Computed values

Task: estimate the a learned potential, on a structure that the potential relaxed and DFT didn't result for Sr7Pd8AuF48 [P-1].
Answer: volume by a learned potential, on a structure that it relaxed and DFT didn't 14.47 Å³ per atom, formation energy by a learned potential, on a structure that it relaxed and DFT didn't -2.235 eV per atom and energy above rivals by a learned potential, on a structure that it relaxed and DFT didn't 44 meV per atom

Task: estimate the r²SCAN result for a (11-23)-oriented Ti3Co4Ga surface [R-3m, rhombohedral].
Answer: work function 4.0 eV

Q: What does r²SCAN+rVV10 give for MnIn31As31Se [R3m, rhombohedral]?
A: The largest atomic moment is 4.20 μB, the magnetisation is 0.00 T and the lead of parallel spins over the best other order is -2 meV per magnetic atom.

Q: What does HSE give for BaBeO2 [R-3c, rhombohedral]?
A: The calculated band gap is 5.2 eV.

Q: What does HSE give for phosphorus trioxide [P21/m, monoclinic]?
A: The calculated band gap is 4.8 eV.

Q: What does r²SCAN give for a (100)-oriented lanthanum oxyfluoride surface [Pnma, orthorhombic]?
A: The ionization energy is 5.7 eV.

Q: What does r²SCAN give for Zr4SiC2N3 [P3m1, trigonal]?
A: The energy of formation is -1.4 eV/atom.

Task: estimate the r²SCAN result for Mo2CoGa3 [P4132, cubic].
Answer: volume 14 Å³/atom

Task: estimate the r²SCAN result for RbBaPtAu2 [Cmcm, orthorhombic].
Answer: net moment 0.0 μB/atom

Task: estimate the r²SCAN result for V2SiC [P63/mmc, hexagonal].
Answer: volume 11 Å³/atom

Q: What does r²SCAN give for Mn8CoNiPt6 [P42/mcm, tetragonal]?
A: The largest atomic moment is 4.02 μB, the magnetisation is 0.28 T, the size of the spin polarisation at Fermi level is 35 % and the lead of parallel spins over the best other order is -49 meV per magnetic atom.

Task: estimate the r²SCAN result for Bi2Cu4Sc3O6 [P-3m1, trigonal].
Answer: density 6.51 g/cm³, energy above competing phases 158 meV/atom, cohesive energy 5.27 eV/atom and states at Fermi level 0.14 per eV per atom

Task: estimate the r²SCAN result for VCu7P4 [P-43m].
Answer: bulk modulus 135 GPa

Q: What does r²SCAN+rVV10 give for AlTi4Ge2AsO16 [Pmma, orthorhombic]?
A: The shear modulus is 128 GPa and the Young's modulus is 325 GPa.

Task: estimate the r²SCAN+U result for cubic hafnium pyrovanadate [Pa-3, cubic].
Answer: bulk modulus 78 GPa

Task: estimate the HSEsol result for Be2GaGe2N5 [Cmc21].
Answer: calculated least direct gap 3.84 eV, calculated band gap with spin-orbit coupling 3.85 eV, density 5.33 g/cm³ and energy above competing phases 35 meV/atom

Task: estimate the RPBE result for a (110)-oriented FeTiTe surface [F-43m, cubic].
Answer: adsorption energy of H by RPBE -0.92 eV

Q: What does r²SCAN+rVV10 give for K3Ir9In3Sn8 [P3m1, trigonal]?
A: The volume is 24 Å³/atom.

Task: estimate the r²SCAN result for Ni7Si [Fm-3m].
Answer: largest atomic moment 0.87 μB, magnetisation 0.51 T, size of the spin polarisation at Fermi level 64 % and lead of parallel spins over the best other order 32 meV per magnetic atom

Task: estimate the r²SCAN, against HSE06's band edges result for P on the S site in Cs3VS4 [Pnma, orthorhombic].
Answer: dopant acceptor level above the valence-band top 2.00 eV and defect's deepest level, from the nearer band edge 0.88 eV

Q: What does r²SCAN give for the (110) surface of MnCo2 [I4/mmm]?
A: The work function is 4.6 eV.

Task: estimate the r²SCAN result for BeB31ON31 [R3m, rhombohedral].
Answer: net moment 0.0 μB/atom

Q: What does r²SCAN give for BaLa9Ge2S8 [Pmma, orthorhombic]?
A: The net moment is 0.0 μB/atom.

Q: What does an estimate of Ce³⁺'s light (r²SCAN+U ΔSCF and a learned potential's force constants) give for yttrium orthoaluminate [Ia-3, cubic] (site: Y1)?
A: The estimated Stokes shift of Ce³⁺ is 0.30 eV and the estimated width of each of Ce³⁺'s two emission bands at 300 K is 236 meV.

Q: What does r²SCAN give for Ni3Cu2 [R-3m, rhombohedral] (remark: the magnetic order is undecided)?
A: The largest atomic moment is 0.80 μB, the magnetisation is 0.00 T, the size of the spin polarisation at Fermi level is 0.00 % and the lead of parallel spins over the best other order is -2 meV per magnetic atom.

Task: estimate the r²SCAN+rVV10 result for AlNbTe2Br5 [C2/m, monoclinic].
Answer: density 4.30 g/cm³, energy above competing phases 62 meV/atom and cohesive energy 3.45 eV/atom

Q: What does r²SCAN give for a (01-15)-oriented SrTh2(CN2)2N2 surface [R-3m, rhombohedral]?
A: The semilocal ionisation energy is 3.82 eV and the semilocal electron affinity is 1.57 eV.

Task: estimate the r²SCAN+rVV10 result for Bi3AsTe3 [P21/m, monoclinic].
Answer: shear modulus 18 GPa and Young's modulus 45 GPa

Q: What does r²SCAN give for CrO(PO4) [P4/n, tetragonal]?
A: The shear modulus is 35 GPa and the Young's modulus is 80 GPa.

Q: What does the study of a molecule's splitting in DFT (r²SCAN, on a path from the gas that only a learned potential relaxed) give for a (10-11)-oriented LaY2O4 surface [R-3m, rhombohedral] (remark: on (10−11))?
A: The barrier to splitting gaseous H2 in r2SCAN is 0 eV.

Q: What does r²SCAN give for NaZr3O2N2 [R-3m, rhombohedral]?
A: The net moment is 0.0 μB/atom.

Task: estimate the r²SCAN result for Sr2V2AsO3 [P2/c, monoclinic] (remark: the magnetic order is undecided).
Answer: largest atomic moment 1.39 μB, magnetisation 0.00 T, size of the spin polarisation at Fermi level 0.00 % and lead of parallel spins over the best other order -70 meV per magnetic atom